Calculated properties

As measured, O3 Si1 Zn1 (phase not stated) has a formation enthalpy of -1260 kJ/mol (298 K). According to DFT (r2SCAN), orthorhombic O3 Si1 Zn1 (space group P2₁2₁2₁) has an energy of formation of -2.35 eV/atom.

According to DFT (r2SCAN), trigonal Ba1 Gd1 Si1 Te2 Y1 (space group P3m1) has a density of 5.70 g/cm³, an energy above competing phases of 88 meV/atom and a cohesive energy of 4.71 eV/atom.

At the r²SCAN+rVV10 level, Mg5P2Te2 (space group P-3m1) shows a density of 3.16 g/cm³, an energy above competing phases of 142 meV/atom and a cohesive energy of 3.12 eV/atom.

According to DFT (r2SCAN), Cd2Zn3Se5 (space group I-4m2) has a volume of 25.0 Å³/atom.

At the r²SCAN+rVV10 level, the (101̄1) facet of trigonal As2 Hg1 O6 (space group P3̄1m) shows a surface energy of 0.98 J/m2.

According to r²SCAN+rVV10, tetragonal In2 Sb4 Sn1 Zn1 (space group P4/mmm) has a density of 7.01 g/cm³, an energy above competing phases of 198 meV/atom, a cohesive energy of 2.65 eV/atom and a states at Fermi level of 0.55 per eV per atom.

At the r²SCAN+rVV10 level, monoclinic Au3 P3 V2 (space group C2/m) shows a density of 10.91 g/cm³, an energy above competing phases of 69 meV/atom, a cohesive energy of 4.42 eV/atom and a states at Fermi level of 0.28 per eV per atom.

At the hybrid DFT (HSE06) level, PbBe(CO3)2 (space group C2) shows an energy of formation of -1.71 eV/atom.

In experiments on As1 Fe1 O4 (P21/c), the ordered moment is 4.01 μB (for Fe, 4.2 K, time-of-flight neutron powder diffraction). At the r²SCAN+U+rVV10 level, orthorhombic As1 Fe1 O4 (space group C222₁) shows a largest atomic moment of 3.84 μB, a magnetisation of 0.00 T and a lead of parallel spins over the best other order of -15 meV per magnetic atom.

According to DFT (r2SCAN), monoclinic Cu1 Ir1 O3 (space group P2₁) has a density of 9.75 g/cm³, an energy above competing phases of 41 meV/atom, a cohesive energy of 4.74 eV/atom and a states at Fermi level of 0.30 per eV per atom.

According to DFT (r2SCAN), TaNbOs8 (space group Pm) has a volume of 14.8 Å³/atom.

According to DFT (r2SCAN), BaTiIrO6 (space group P312) has a calculated band gap of 0.83 eV.

According to r²SCAN+U, orthorhombic Nb1 Ni2 O5 (space group Pbca) has an energy of formation of -1.91 eV/atom.

At the DFT (r2SCAN) level, hexagonal Mg1 Po1 (space group P6₃mc) shows a volume of 36.9 Å³/atom.

According to r²SCAN+U, monoclinic Ba1 Cu1 F6 Fe1 (space group P2₁/c) has a volume of 14.4 Å³/atom.

At the r²SCAN+U level, monoclinic F4 Ni1 Pd1 (space group P2₁/c) shows a volume of 12.4 Å³/atom.

According to DFT (r2SCAN), triclinic Cl4 Cu2 F1 K1 (space group P1̄) has a calculated least direct gap of 1.20 eV.

At the DFT (r2SCAN) level, rhombohedral Li1 Na1 Sn2 (space group R3̄m) shows a volume of 26.2 Å³/atom.

According to DFT (r2SCAN), orthorhombic F1 O1 Rh1 (space group Pnma) has a calculated band gap of 1.12 eV.

According to DFT (r2SCAN), cubic LaCmAu₂ (space group Fm3̄m) has an energy of formation of -0.80 eV/atom.

At the DFT (r2SCAN) level, monoclinic Ge3 N5 Y1 (space group C2) shows a calculated least direct gap of 2.91 eV.

At the DFT (r2SCAN) level, orthorhombic Ga1 O2 Ta1 (space group Cmmm) shows an energy of formation of -2.04 eV/atom.

At the DFT (r2SCAN) level, tetragonal Mg1 Rh2 W1 (space group P4/mmm) shows a density of 11.65 g/cm³, an energy above competing phases of 51 meV/atom, a cohesive energy of 5.47 eV/atom and a states at Fermi level of 0.55 per eV per atom.

At the hybrid DFT (HSE06) level, PbSnMoO6 (space group P3) shows a calculated least direct gap of 2.59 eV.

At the r²SCAN+rVV10 level, Y2GaP3 (space group P3m1) shows a volume of 21.9 Å³/atom.

At the DFT (r2SCAN) level, tetragonal Al6 Be1 Ni4 O16 Si1 (space group I4̄2d) shows a largest atomic moment of 1.62 μB, a magnetisation of 0.00 T and a lead of parallel spins over the best other order of -6 meV per magnetic atom.

At the hybrid DFT (HSE06) level, trigonal Ir1 Mg3 O6 (space group P3̄1c) shows a calculated least direct gap of 1.63 eV.

According to PBEsol+DMFT at 600 K with a fixed double counting, tetragonal C1 Co1 Lu1 (space group P4/mmm) has a magnetic ions' share of the states at the poorer edge of the gap by DMFT, taken as 0 if there is no gap or a wide band sets it of 0.00 %.

According to r²SCAN+U, monoclinic Cu2 O4 Sc1 (space group C2/c) has a volume of 9.9 Å³/atom.

According to r²SCAN+U, rhombohedral Ca2 Fe1 O6 Tc1 (space group R3̄) has a volume of 11.4 Å³/atom.

According to rev-vdW-DF2, rhombohedral B1 F4 Hg1 (space group R3̄m) has an energy of formation of -2.37 eV/atom.

According to r²SCAN+U+rVV10, orthorhombic Bi1 Cr1 Ge1 O5 (space group Pnnm) has a density of 7.26 g/cm³ and an energy above competing phases of 118 meV/atom.